Calculated properties

Crystal; Space group; measured; Functional; Result
BiScNpO₆; P3̄1c; -; DFT-r2SCAN; "distance to the convex hull 51 meV atom⁻¹; cohesive energy of the solid 5.84 eV/atom; mass per unit volume 7.55 g cm⁻³; formation energy E_f calculated with spin–orbit coupling (SOC) -2.733 eV/atom"
CaRh₆In₅; Cmmm; -; DFT-r2SCAN; "number of 4d electrons per rhodium atom in filled states 8.5; barycentre of the filled part of the Rh 4d band referenced to the Fermi energy -2.38 eV; number of 5s electrons per indium atom in filled states 1.0; barycentre of the filled part of the In 5s band referenced to the Fermi energy -6.70 eV; number of 5p electrons per indium atom in filled states 2.0; barycentre of the filled part of the In 5p band referenced to the Fermi energy -3.79 eV"
Sc₃Ni₈Al; R3m; -; DFT-r2SCAN; "Im ε_inter at ħω = 0.5 eV 100; Im ε_inter at ħω = 0.75 eV 47; Im ε_inter at ħω = 1 eV 41; Im ε_inter at ħω = 1.25 eV 43; Im ε_inter at ħω = 1.5 eV 36; Im ε_inter at ħω = 2 eV 18"
La₅Sc₂Mg; I4mm; -; DFT-r2SCAN; "Im ε_inter at ħω = 0.5 eV 92; Im ε_inter at ħω = 0.75 eV 86; Im ε_inter at ħω = 1 eV 66; Im ε_inter at ħω = 1.25 eV 46; Im ε_inter at ħω = 1.5 eV 38; Im ε_inter at ħω = 2 eV 22"
CdTiTeO6; P-31c; -; DFT-r2SCAN; "cadmium electric field gradient (Vzz) -0.58 ×10²¹ V/m²; Cd-site field-gradient asymmetry parameter 0.00; titanium electric field gradient (Vzz) 2.58 ×10²¹ V/m²; Ti-site field-gradient asymmetry parameter 0.00; unsigned quadrupole coupling constant (QCC) of Ti 15.4 MHz; frequency of the uppermost Ti NQR line 3.30 MHz"
AgCuIn₂Se₄; I4̄; AgCuIn2Se4 (alloy, I-42d): band gap 1.14 eV (film, optical absorption); DFT-r2SCAN; r2SCAN band gap before spin-orbit correction 0.14 eV
Pd₆Pt₂Ge; P1̄; -; DFT-r2SCAN; "number of 4d electrons per palladium atom in filled states 9.3; barycentre of the filled part of the Pd 4d band referenced to the Fermi energy -2.63 eV; number of 5d electrons per platinum atom in filled states 9.0; barycentre of the filled part of the Pt 5d band referenced to the Fermi energy -3.16 eV; number of 4s electrons per germanium atom in filled states 1.4; barycentre of the filled part of the Ge 4s band referenced to the Fermi energy -9.28 eV"
Cs₂RbFeCl₆; Fm3̄m; -; r²SCAN+U+rVV10; "number of 3p electrons per chlorine atom in filled states 5.7; occupied Cl 3p band center relative to the valence band maximum -1.11 eV"